Computed values

Task: estimate the PBE+D4+U result for a ZnMg4O5(010) slab [Immm, #71] (8.4 Å thick film).
Answer: theoretical smallest direct gap 3.047 eV

Q: What does HSE06@PBE give for a LiNa2N3O6(010) slab [Imm2, #44] (10.3 Å thick film)?
A: The theoretical smallest direct gap is 4.480 eV.

Task: estimate the PBE0@PBE result for a two-dimensional crystal of Sn2SSe [Pmc2_1, #26] (1 ML).
Answer: theoretical smallest direct gap 2.399 eV

Q: What does PBEsol give for a ZnCl2(100) slab [Pna2_1, #33] (9.6 Å thick film)?
A: The theoretical smallest direct gap is 3.205 eV.

Q: What does PBE give for a Si5C(100) slab [I-4m2, #119] (H-passivated thin film, t = 3.6 Å)?
A: The theoretical smallest direct gap is 0.968 eV.

Q: What does SCAN give for a SnGeSi4(11-20) slab [P3m1, #156] (H-passivated thin film, t = 4.0 Å)?
A: The theoretical smallest direct gap is 2.266 eV.

Q: What does HSE06@PBE give for a sheet of Bi2Sb2SeTe5 [C2/m] (2 layers)?
A: The theoretical smallest direct gap is 0.782 eV.

Task: estimate the r²SCAN result for the (010) surface of Au2O3 [Fdd2] (6.4 Å film).
Answer: theoretical smallest direct gap 0.382 eV

Task: estimate the HSE06@PBE result for a theta-Al2O3(100) slab (17.4 Å thick film).
Answer: theoretical smallest direct gap 6.273 eV
Experiment gives bulk Al2O3 (R-3c) a band gap of 9.0 eV.

Q: What does HSE06@PBE give for the (11-20) surface of MgGeN2 [R3m] (4.8 Å film)?
A: The theoretical smallest direct gap is 1.860 eV.
Experimentally, MgGeN2 (Pna21) has a band gap of 4.28 eV (film, optical transmittance).

Task: estimate the HSE06 result for the (001) surface of LiAlO2 [P41212] (4.7 Å film).
Answer: theoretical smallest direct gap 5.025 eV

Q: What does GLLB-SC give for phenacite-type Ge3N4?
A: The theoretical smallest direct gap is 3.634 eV.

Task: estimate the HSEsol result for an Al3NPAs(11-20) slab [P3m1, #156] (7.3 Å thick film).
Answer: theoretical smallest direct gap 2.054 eV

Task: estimate the HSE06 result for the (11-20) surface of ZnHgSSe [P3m1] (6.2 Å film).
Answer: theoretical smallest direct gap 2.511 eV

Q: What does PBEsol give for Ge2SSe [P2_1/m, #11]?
A: The theoretical smallest direct gap is 1.115 eV.
As measured, Ge2SSe (alloy, Pnma) has a smallest direct gap of 1.38 eV (polarised absorption and photoreflectance).

Task: estimate the HSEsol result for a rocksalt PbSe(110) slab [Fm-3m, #225] (4.3 Å thick film).
Answer: theoretical smallest direct gap 2.346 eV
As measured, bulk PbSe (rocksalt, Fm-3m) has a smallest direct gap of 0.29 eV (300 K, direct).